According to mBEEF, tetragonal NpOI [P4/nmm, #129] has a net magnetic moment of 1.33 μB/atom.
At the PBEsol+SOC level, gamma-MnS [P63mc] (spins parallel) shows a net magnetic moment of 2.45 μB/atom.
According to r2SCAN, UCu2P2 [P-3m1] has a net magnetic moment of 0.40 μB/atom.
According to HSE06, rhombohedral CrNaSe2 [R-3m, #166] has a net magnetic moment of 0.75 μB/atom. In the lab, CrNaSe2 (R-3m) shows a saturation moment per atom of 0.75 μB (single crystal, in a saturating field, 2 K, SQUID magnetometry).